With rev-vdW-DF2, we obtain for TaVO5 (Cmcm) (at 6 GPa) a volume of 14.5 Å³/atom. Experiment gives TaVO5 (Pnma) at ambient pressure a volume of 16.19 Å³/atom (diffraction).

Calculations on PdNiSi4 (R-3m) with WC yield a volume of 14.7 Å³/atom.